DFT results

When SrAl2Po4 in I422 is calculated with r2SCAN+rVV10, the volume per atom is 35.7 Å³/atom.

When FeCuSbAsO6 in R3 is calculated with r2SCAN, the largest local spin magnetic moment μ_spin is 1.996 μ_B.

We ran EV93 on the point defect Cr_{Mo} (site 1 of 3) in WMo3S6Te2 in P3m1 (site fraction 1/9) and found that its calculated E_gap (HOMO-LUMO) is 0.194 eV.

We ran PBEsol on IrCoGa2 in P4/mmm and found that its polycrystalline longitudinal sound velocity is 5.060 km/s, its transverse sound velocity v_t of the polycrystalline aggregate is 2.561 km/s and its Θ_D (elastic) is 367.1 K.

When the neutral point defect V_{Si} in NiSiP2 in P-4m2 (32-atom host supercell) is calculated with HISS, the mean density of states in a window of roughly ±0.4 eV centred on E_F is 0.271 states/eV per atom.

We ran optB88-vdW on a (010) slab of Sc7Rh2Se2 (about 14 Å thick, orientation given in the ordered crystal's axes, with iridium in place of the outermost rhodium) and found that its work function Φ is 4.13 eV.

We ran r2SCAN on MnIn2S2Se2 in C2 and found that its a is 8.053 angstrom, its b is 11.39 angstrom and its c lattice constant is 5.703 angstrom.

We ran rVV10 on the point defect Bi_{Se} (3-fold site) in ScSe5 in Cmcm (site fraction 1/30) (remark: doubtful) and found that its mean density of states in a window of roughly ±0.4 eV centred on E_F is 0.270 states/eV per atom.

When the neutral point defect F_{i} in TaSn2Pt2Se10 in P-3m1 (45-atom host supercell) is calculated with r2SCAN, the mean density of states in a window of roughly ±0.4 eV centred on E_F is 0.143 states/eV per atom.

When a vanadium substitutional on titanium in Ba2ZrTiO6 in Fm-3m (site fraction 1/4) is calculated with r2SCAN+rVV10 (remark: doubtful: the run may have ended in a false, metastable or unconverged electronic or spin state), the substitution energy is 2.60 eV.

When the (10-10) facet of Mg2Tl in P-62m (t_film = 14.1 Å) is calculated with HSEsol (remark: doubtful: it includes the strain energy of another functional's geometry), the surface energy per unit area is 0.71 J m-2.

When RbLiZnTeS in C2221 is calculated with PBEsol (remark: doubtful: it relaxed to a cell whose proportions differ from the given one's by over 8%), the calculated bandgap energy is 1.99 eV.

We ran SevenNet-0 (machine-learned potential) on the (110) facet of Ti4Al5 in I4/mmm (t_film = 6.1 Å) and found that its surface energy per unit area is 1.62 J m-2.

When Ti substituting for Si in Cu2ZnSiS4 in Pmn21 (1 in 4) is calculated with LC-ωPBE, the calculated widest band gap in the vicinity of the Fermi level is 7.069 eV and the calculated E_gap (HOMO-LUMO) is 7.069 eV. As measured, undoped Cu2ZnSiS4 (orthorhombic wurtz-stannite, Pmn21) has an optical gap of 3.25 eV (optical band edge).

We ran r2SCAN on the point defect Ni_{Au} (8-fold site) in Sr3Au9Ag2 in C2/m (site fraction 1/18) and found that its a is 14.59 angstrom, its b is 9.650 angstrom, its c lattice constant is 4.618 angstrom, its mean dopant-site bond length (CN = 8) is 2.682 angstrom and its lattice volume change on a per-atom basis is -1.543 %.

When Li3AgO4 in Pmmm is calculated with OFR2, the mean density of states in a window of roughly ±0.4 eV centred on E_F is 0.205 states/eV per atom.

We ran r2SCAN on Rh5PtAl6 in C2/m and found that its a is 4.143 angstrom, its b is 12.42 angstrom and its c lattice constant is 6.258 angstrom.

We ran PBEsol on a (110) film of Sc4Ru3Si (about 9 Å thick (on the ordered crystal's own axes)) and found that its a is 4.575 angstrom, its b is 12.35 angstrom, its ⟨d_NN⟩ is 2.654 angstrom and its z_max − z_min of the atomic positions is 7.279 angstrom.

When Al substituting for Ge (site 2 of 2) in SnGe2SiSe8 in P2 (1 in 8) is calculated with BEEF-vdW (remark: doubtful: the moment doesn't fit the electron count, so bands are partly filled on this k-mesh), the calculated widest band gap in the vicinity of the Fermi level is 1.672 eV and the calculated E_gap (HOMO-LUMO) is 0.000 eV.

We ran LDA on ScFeCo2C in P4/mmm and found that its mean density of states in a window of roughly ±0.4 eV centred on E_F is 0.790 states/eV per atom, its spin polarization ratio near the Fermi energy is -22.59 % and its largest local spin magnetic moment μ_spin is 0.457 μ_B.

We ran HSE06 on As substituting for Ge (site 1 of 2) in GeSi3 in P-4m2 (1 in 12) and found that its substitution energy is 0.60 eV.

We ran r2SCAN on the neutral point defect V_{As} in BaTiNiAs2 in I-4m2 (25-atom host supercell, chemical potentials taken from the elemental phases) and found that its ΔE_f is 3.78 eV.

When the neutral point defect V_{O} (next to 2 Ga and 1 Ta) in GaTaO4 in Pnc2 (24-atom host supercell) is calculated with DD-RSH-CAM, the calculated widest band gap in the vicinity of the Fermi level is 3.693 eV and the calculated E_gap (HOMO-LUMO) is 3.693 eV. As measured, undoped GaTaO4 (P2/c) has a band gap of 4.61 eV (powder, diffuse reflectance).

When the point defect Ti_{Zr} in ZrTaO4 in P-1 (site fraction 1/6) is calculated with HSE06, the mean density of states in a window of roughly ±0.4 eV centred on E_F is 0.211 states/eV per atom and the largest local spin magnetic moment μ_spin is 1.077 μ_B.